When the (110) surface of Sr$_2$CaBN$_3$ in P4/mmm (13.0 Å thick film) is calculated with HISS, the VBM depth below vacuum is 3.06 eV. We ran DFT-PBEsol on the (001) surface of LaFeSi$_2$ in Cmcm (8.0 Å thick film) and found that its density of states N(E) averaged over approximately E$_F$ ± 0.2 eV is 0.770 states/eV per atom, its DOS spin polarization near E$_F$ is -38.94 % and its maximum atom-resolved spin moment is 1.682 Bohr magnetons. When RuIrO4 in Cmmm is calculated with optB86b-vdW, the density of states N(E) averaged over approximately E$_F$ ± 0.4 eV is 0.510 states/eV per atom. When Zr incorporated on the Nb sublattice (next to 8 Nb) in Nb$_9$Mo$_7$ in Pm$\bar{3}$m (1 out of 18) is calculated with DFT-HSE06, the density of states N(E) averaged over approximately E$_F$ ± 0.4 eV is 0.669 states/eV per atom. When a neutral La vacancy (site 2 of 2) in LaAlGe in P63/mmc (48-atom cell) is calculated with HSEsol, the density of states N(E) averaged over approximately E$_F$ ± 0.4 eV is 0.222 states/eV per atom. When Si incorporated on the Ga sublattice in CrIrGa$_2$ in Fm$\bar{3}$m (1 out of 16) is calculated with DFT-PBEsol, the energy of substitution is 0.00 eV. When Eu$_4$NiPtCu$_2$Al$_8$ in Cm is calculated with DFT-PBEsol, the magnetization M is 1.75 μB per atom. We ran DFT-PBEsol on BaTlSb in P6$_3$mc and found that its Debye temperature Θ$_D$ from the average sound velocity is 152.9 K. We ran DFT-r2SCAN on the (100) surface of ZrTiAg in I4mm (9.3 Å thick film) and found that its mean NN distance is 2.830 Å, its height difference between the highest and lowest nuclei in the film is 8.033 Å and its minimum atomic pair distance r$_{min}$ is 2.749 Å. When Bi incorporated on the Ta sublattice (next to 4 S and 2 Se) in Ta$_3$MoS$_6$Se$_2$ in Imm2 (1 out of 6) is calculated with optB88-vdW (remark: doubtful: it includes the strain energy of another functional's geometry), the energy of substitution is 4.91 eV. When the (110) surface of MnAlSi in I4mm (10.6 Å thick film) is calculated with optPBE-vdW, the maximum atom-resolved spin moment is 1.956 Bohr magnetons. When the (010) surface of Sc$_6$Zn$_5$Si in Cmmm (21.0 Å thick film) is calculated with DFT-HSE06, the density of states N(E) averaged over approximately E$_F$ ± 0.2 eV is 0.630 states/eV per atom. When a nanosheet of AgInP$_2$Se$_6$ in P$\bar{3}$1c (number of layers: 2) is calculated with r2SCAN+D3(BJ), the harmonic mean of the directional hole effective masses is 0.599 m_e. When Cl incorporated on the S sublattice in ordered Hg$_{0.25}$Zn$_{0.75}$S in P$\bar{4}$3m (25% Cl substitution) is calculated with DFT-r2SCAN, the a-axis length is 5.673 Å, the average of the 4 shortest interatomic distances from the doping site is 2.779 Å and the atomic volume change ΔΩ/Ω$_0$ is 8.061 %. When RbLiMoO4 in Cc is calculated with DFT-HSE06, the a-axis length is 9.825 Å, the b is 5.724 Å and the c is 10.07 Å. When Ag substituting for Ca in Sr2CaMoO6 in P21/c (1 in 4) is calculated with RS-DDH, the calculated E$_{LUMO}$ − E$_{HOMO}$ is 1.699 eV, the total magnetization of the cell is 1 Bohr magnetons and the maximum atom-resolved spin moment is 0.505 Bohr magnetons. We ran SOGGA on V$_2$Ir$_9$Zn in P4/mmm and found that its density of states N(E) averaged over approximately E$_F$ ± 0.4 eV is 0.768 states/eV per atom. We ran DFT-PBEsol on GeSiC$_3$ in Imm2 and found that its density of states N(E) averaged over approximately E$_F$ ± 0.4 eV is 0.105 states/eV per atom. When the (101) surface of Ca$_5$Ag$_4$Zn in P4/mmm (7.2 Å thick film) is calculated with DFT-r2SCAN, the density of states N(E) averaged over approximately E$_F$ ± 0.2 eV is 0.590 states/eV per atom. We ran PET-OMAD-S (machine-learned potential) on CaCu$_2$Al in P6$_3$/mmc and found that its elastic tensor component C$_{44}$ is 16.65 GPa, its Poisson's ratio (Voigt–Reuss–Hill average) is 0.259, its longitudinal acoustic velocity (polycrystalline average) is 4.656 km s⁻¹, its shear sound speed (polycrystalline) is 2.654 km s⁻¹ and its Debye temperature Θ$_D$ from the average sound velocity is 330.9 K. When Rb$_2$LiDyBr$_6$ in P4/mmm is calculated with DFT-PBEsol, the volume is 32.3 Å^3/atom. When Rb2LiDyBr6 (I4/mmm) is measured, the volume is 32.70 Å³/atom (diffraction). We ran DFT (LDA) on a substitutional Co impurity (site 1 of 3) in open-framework silicon (Si24) (1 out of 60) (remark: doubtful: it includes the strain energy of another functional's geometry) and found that its energy of substitution is 2.15 eV. When Pb incorporated on the Sn sublattice (site 2 of 3) in LuMn$_6$Sn$_6$ in P6/mmm (1 out of 18) is calculated with PBEsol+DMFT, the highest long-lived on-site d-electron moment in the paramagnetic (PM) phase is 3.196 Bohr magnetons and the largest instantaneous d-shell magnetic moment is 3.432 Bohr magnetons. We ran DFT (LDA) on a neutral Se vacancy (site 1 of 3) in Mo3VSe3Te5 in P3m1 (36-atom cell) and found that its density of states N(E) averaged over approximately E$_F$ ± 0.4 eV is 0.213 states/eV per atom, its DOS spin polarization near E$_F$ is 24.72 %, its total magnetization of the cell is 4.366 Bohr magnetons and its maximum atom-resolved spin moment is 1.824 Bohr magnetons. When the (100) surface of AuCu$_2$Zn in I$\bar{4}$m2 (9.4 Å thick film) is calculated with r2SCAN+rVV10, the work function is 4.62 eV. We ran DFT-r2SCAN on Co incorporated on the Nb sublattice in Cu$_3$Nb$_2$O$_8$ in P$\bar{1}$ (1 out of 4) (remark: not the ground state) and found that its density of states N(E) averaged over approximately E$_F$ ± 0.4 eV is 0.307 states/eV per atom, its DOS spin polarization near E$_F$ is -3.89 %, its total magnetization of the cell is 4.025 Bohr magnetons and its maximum atom-resolved spin moment is 0.627 Bohr magnetons. We ran DFT (LDA) on the (010) surface of Pd$_3$Sb$_2$ in Ibam (10.9 Å thick film) (remark: doubtful: it includes the strain energy of another functional's geometry) and found that its surface energy γ is 0.87 J m-2. We ran rev-vdW-DF2 on a neutral Cu-on-La antisite defect in La$_2$Ir$_3$CuP$_4$ in P$\bar{4}$m2 (30-atom host supercell, chemical potentials taken from the elemental phases) (remark: doubtful: it includes the strain energy of another functional's geometry) and found that its formation energy is 4.73 eV. When Ge2BiSbSe5 in Cm is calculated with PET-MAD-S 1.6 (machine-learned potential) (remark: doubtful: the cell and its end members may not have kept one structure), the ΔH$_{mix}$ relative to Ge$_2$Bi$_2$Se$_5$ (Cm) and Ge$_2$Sb$_2$Se$_5$ (Cm) is -0.946 meV/atom. We ran DFT-r2SCAN on the (010) surface of LiSbS in P2$_1$/m (10.9 Å thick film) (remark: doubtful: the cells may differ in a second way, such as a distortion that only some of them made, so their differences needn't come from the stated change) and found that its surface energy γ is 0.50 J m-2. We ran DFT-r2SCAN on a neutral Pd vacancy (next to 3 Cu, 1 Ni and 8 Pd) in Pd6NiCu in C2/m (32-atom cell) (remark: doubtful) and found that its total magnetization of the cell is 10.02 Bohr magnetons. We ran HISS on the (010) surface of gallium monoxide (GaO) in Immm (9.9 Å thick film) and found that its calculated E$_g$ (direct) is 3.827 eV.